First-principles data

DFT-PBE run on Cd₂AsCl (P3m1, no. 156), -1.2% biaxial strain in the (0001) plane finished: strain normal to the (0001) plane = 1.263 %
DFT (r2SCAN) run on sodium bismuth titanium oxide (NaBiTi₂O₆) (P4mm, no. 99) finished: shear modulus (Hill average) = 34.31 GPa, Young's modulus (Hill average) = 89.08 GPa, energy relative to the R3 structure = 1.26 meV/atom, Poisson's ratio (Hill average) = 0.298
SevenNet-l3i5 (machine-learned potential) run on Ga4AsBi3 (Amm2), on the lattice of Ga4AsSb3 (remark: without LO-TO splitting) finished: highest zone-center phonon frequency = 228 cm⁻¹
GLLB-SC run on Zr3SiO8 (P-43m), +3.6% uniaxial strain along [110] finished: calculated band gap = 6.65 eV
B3LYP run on Cu2InAlO4 (P-3m1) finished: calculated smallest direct gap = 3.527 eV
DFT-PBE run on titanium tantalum vanadium carbide (Ti₆TaVC₄) (Cm, no. 8), at 9 GPa finished: longest distance from Ti to its first shell of neighbours = 2.108 Å, change in volume = -5.159 %
rev-vdW-DF2 run on WS2 (R3m), at 3 GPa finished: calculated band gap = 0.79 eV [measured: WS2 (3R, R3m) at ambient pressure: optical gap 2.07 eV]
DFT-PBE run on ordered W₀.₅Mo₀.₅S₂, free-standing 2D crystal finished: electron affinity = 4.18 eV
DFT-PBE run on zirconium hafnium titanium oxide (ZrHf₂TiO₈) (C222, no. 21) finished: formation energy = -3.40 eV per atom
DFT-PBE run on GaAlAsBi (R3m, no. 160), +0.5% biaxial strain in the (11-20) plane finished: volume = 28.6 Å³ per atom
PET-OMat-S (machine-learned potential) run on hafnium tungsten oxide (HfWO₅) (Pm, no. 6), +2% biaxial strain in the (100) plane finished: volume = 14.7 Å³ per atom
DFT-PBE run on PtSSe, free-standing 2D crystal (remark: doubtful) finished: ionization potential = 6.34 eV
DFT-PBEsol run on soda niter (NaNO₃), +2.4% biaxial strain in the (0001) plane finished: lowest optical phonon at the zone centre (negative if imaginary) = 71.83 cm⁻¹, mean electronic relative permittivity = 2.269, long-wavelength refractive index (mean over directions) = 1.506, birefringence (extraordinary less ordinary index) = -0.231 [measured: unstrained NaNO3 (nitratine, R-3c): refractive index 1.5 (at 589 nm, mean refractive index); unstrained NaNO3 (soda-niter, R-3c): size of the birefringence 0.251 (single crystal, at 589 nm)]
PET-OMat-S (machine-learned potential) run on TaC (F-43m) finished: longitudinal speed of sound in a polycrystal = 5.116 km/s, transverse speed of sound in a polycrystal = 2.260 km/s, elastic Debye temperature = 314.1 K [measured: TaC (Fm-3m): Debye temperature 616 K (calorimetric, per gram-atom of alloy, low-temperature heat capacity)]
DFT-PBE run on PbAl₂GeI₂, free-standing 2D crystal finished: lattice constant a = 4.088 Å, mean distance to the nearest neighbour = 2.865 Å, height between the outermost atoms = 8.587 Å
DFT (r2SCAN) run on VRb₂Ge₃O₉ (P6₃/m, no. 176) finished: calculated gap between filled and empty bands at the mesh's k-points, which can be wider than the band gap (0 if under 0.1 eV) = 0.61 eV
PBE+U run on cesium silver manganese fluoride (CsAgMnF₆) (Imma, no. 74) finished: formation energy = -2.47 eV per atom
PBE0@PBE run on ordered Hf₀.₂₅Zr₀.₇₅O₂ (Amm2, no. 38) finished: calculated smallest direct gap = 6.937 eV
PET-OMat-S (machine-learned potential) run on B1 SiC, +1.2% uniaxial strain along [111] finished: lowest optical phonon at the zone centre (negative if imaginary) = 399.6 cm⁻¹
DFT-PBE run on GeSb₂Te₄, free-standing 2D crystal finished: electron affinity = 4.17 eV
PBE+D3(BJ) run on ordered SnS₁.₅Se₀.₅ (Pmc2₁, no. 26), -1.2% uniaxial strain along [010] finished: volume = 23.3 Å³ per atom
DFT-PBE run on indium gallium aluminum nitride (In₄GaAlN₆) (Cm, no. 8) (remark: doubtful: it includes the strain energy of another functional's geometry) finished: formation energy = -0.15 eV per atom
DFT (LDA) run on NbSSe (P6̄m2, no. 187), P-6m2 order with 5% unlike pairs (remark: doubtful) finished: density of states within about 0.4 eV of the Fermi level = 0.704 states/eV per atom
DFT (r2SCAN) run on WTi3Si4 (Pmm2), at 6 GPa finished: longest distance from W to its first shell of neighbours = 2.946 Å, change in volume = -3.570 %
rSCAN run on titanium vanadium nitride (Ti₄VN₅) (Immm, no. 71) finished: calculated band gap = 0.00 eV
rigid-ion Morse (force field) run on CaZrO3 (P3m1), +2% biaxial strain in the (0001) plane finished: lowest optical phonon at the zone centre (negative if imaginary) = 175.0 cm⁻¹
DFT-PBE run on BaCo2Bi2O (P4/mmm), -0.75% biaxial strain in the (001) plane finished: net magnetic moment = 0.57 μB per atom
DFT-PBE run on gallium sulfide (GaS), free-standing 2D crystal finished: formation energy = -0.66 eV per atom
DFT-PBE run on titanium vanadium niobium oxide (TiV₂NbO₈) (Pmmm, no. 47), +0.8% uniaxial strain along [100] finished: net magnetic moment = 0.24 μB per atom
DFT-PBE run on cubic ZrBaO₃ (Pm3̄m, no. 221), +3% biaxial strain in the (001) plane, other dimensions held (remark: doubtful) finished: hole mass (harmonic mean over directions) = 1.293 m_e
DFT-PBEsol run on barium lead titanium oxide (BaPbTi₂O₆) (Amm2, no. 38) finished: volume = 12.6 Å³ per atom
DFT (r2SCAN) run on NbN (Fm-3m) finished: density = 8.275 g/cm³, mean distance to the nearest neighbour = 2.205 Å, lattice constant a = 4.411 Å, mean distance from the Nb site to its 6 nearest neighbours = 2.205 Å [measured: density 8.47 g/cm³ (cubic, 298 K), a = 4.379 Å (diffraction)]